## trigonal AlGaInN3 [P3m1], +2.25% equibiaxial strain in (0001)
PBE results
hole conductivity effective mass (directional harmonic mean): 0.523 m₀

## InBSi [P63/mmc]
PBEsol results
density of states N(E) averaged over approximately E_F ± 0.2 eV: 0.242 states/eV per atom

## Ga2Se2Te, two-dimensional crystal
LDA results
nearest-neighbor distance averaged over all atoms: 2.577 Å
geometric thickness (center to center of the outermost atoms): 6.320 Å
lattice constant a: 3.679 Å
average Ga-site bond length (6 nearest neighbors): 2.654 Å

## β-Co, pressure: 5 GPa
r2SCAN results
atomic volume: 10.6 Å3/atom
experiment: Co (Fm-3m) at ambient pressure: volume = 11.13 Å³/atom (diffraction)

## monoclinic GeSi3 [Cm], -1.5% strain applied along the [100] axis
PBEsol results
remark: doubtful: the gap is so narrow that the bands may be inverted
hole conductivity effective mass (directional harmonic mean): 0.203 m₀

## tetragonal O4RuTi [P-421m], +0.5% equibiaxial strain in (100)
r2SCAN results
length of lattice vector c: 5.943 Å
D_calc: 5.609 g/cm3
nearest-neighbor distance averaged over all atoms: 1.933 Å
shortest Ru nearest-neighbour distance: 1.934 Å
longest Ru bond length in the first coordination shell: 2.023 Å
strain perpendicular to the (100) plane: -0.722 %

## rhombohedral MoSeTe [R3m]
PBE+D3(BJ) results
lattice constant a: 3.393 Å
length of lattice vector c: 19.65 Å
D_calc: 7.691 g/cm3
nearest-neighbor distance averaged over all atoms: 2.595 Å

## GeSiO4 [Cmmm], +3% biaxial strain in the (001) plane
LDA results
lowest ω_opt(Γ) (< 0 if imaginary): 192.1 cm-1
direction-averaged optical dielectric constant: 3.909

## IrO2 [P42/mnm]
PBE results
density of states N(E) averaged over approximately E_F ± 0.2 eV: 0.517 states/eV per atom

## Nb2CN [R-3m]
PBE results
atomic volume: 11.1 Å3/atom

## tetragonal CuZn [P4/mmm]
PET-OMAD-S (machine-learned potential) results
total energy with respect to the CuPt structure type: -26.71 meV per atom

## rhombohedral Co2PtRuSi8 [R3m], -1% equibiaxial strain in (0001)
PBE results
atomic volume: 14.1 Å3/atom

## monoclinic As3In5P2 [Cm]
LDA results
atomic volume: 26.6 Å3/atom

## monoclinic BiSb3SeTe5 [Cm]
PBE+D3(BJ) results
atomic volume: 31.1 Å3/atom

## orthorhombic BaO6Ru2Sr [Amm2]
PBEsol results
atomic volume: 12.4 Å3/atom

## Ag2ClF [P4/mmm]
PBEsol results
elastic modulus C11: 67.14 GPa
elastic modulus C12: 62.74 GPa
elastic modulus C13: 49.21 GPa
elastic modulus C33: 119.3 GPa
elastic modulus C44: -0.35 GPa

## cubic ErGa3 [Pm-3m], pressure: 10 GPa
r2SCAN results
density of states N(E) averaged over approximately E_F ± 0.2 eV: 1.851 states/eV per atom
average electron speed at the Fermi level: 1.602 10⁵ m/s
spin polarization ratio near the Fermi energy: -85.58 %
highest spin magnetic moment among all atomic sites: 2.688 μ_B

## monoclinic CO4Sn [C2/m]
PBEsol results
enthalpy of formation: -1.11 eV/atom

## Cs4ClBr3 [Cmmm], -0.5% biaxial strain in the (001) plane
PBE results
remark: doubtful
hole conductivity effective mass (directional harmonic mean): 1.685 m₀

## tetragonal AlCoCuTi [P4mm]
MACE-MPA-0 (machine-learned potential) results
remark: doubtful: it relaxed to a cell whose proportions differ from the given one's by over 8%; without LO-TO splitting
highest optical phonon frequency at Γ: 304 cm-1

## orthorhombic Si2TaTi [Pmm2]
PBE results
density of states N(E) averaged over approximately E_F ± 0.2 eV: 0.411 states/eV per atom
average electron speed at the Fermi level: 6.150 10⁵ m/s

## RbCl [Pm-3m], +3% biaxial strain in the (111) plane
PBEsol results
static ε_r: 9.6
experiment: unstrained RbCl (Fm-3m): static permittivity = 5 (at 2 MHz)

## hexagonal PbV3 [P63/mmc], +1% (0001) biaxial strain, out-of-plane dimension fixed
PET-OMat-S (machine-learned potential) results
total energy per atom referenced to zero strain: 2.133 meV per atom
mean in-plane stress σ_∥ (positive = tensile): 2.011 GPa

## TaMoC2 [P4/mmm]
PBE results
atomic volume: 10.8 Å3/atom

## tetragonal C2NbZr [P4/mmm]
LDA+SOC results
density of states N(E) averaged over approximately E_F ± 0.2 eV: 0.322 states/eV per atom
average electron speed at the Fermi level: 6.544 10⁵ m/s

## rhombohedral CuZr [R-3m], cell parameters taken from TiCu
PBE results
nearest-neighbor distance averaged over all atoms: 2.715 Å
average Zr-site bond length (12 nearest neighbors): 2.742 Å

## rhombohedral ClF2Na [R-3m]
PBEsol results
atomic volume: 15.7 Å3/atom

## orthorhombic BaO6SrZr2 [Amm2], -1% equibiaxial strain in (001)
SevenNet-0 (machine-learned potential) results
total energy per atom referenced to zero strain: 2.758 meV per atom
mean in-plane stress σ_∥ (positive = tensile): -2.961 GPa

## tetragonal Al2As3In [I-4m2], cell parameters taken from InAl2Sb3
PET-MAD-S 1.6+D3(BJ) (machine-learned potential) results
lowest ω_opt(Γ) (< 0 if imaginary): 76.15 cm-1

## K2Zn6O7 [P42/mnm]
mBJ results
effective mass of electrons: 0.40 m₀

## HfZrSe4 [C2/m]
PET-OMat-S+D3(BJ) (machine-learned potential) results
atomic volume: 24.3 Å3/atom

## SnCdTe2 [P-6m2], at 2 GPa
rev-vdW-DF2 results
atomic volume: 34.8 Å3/atom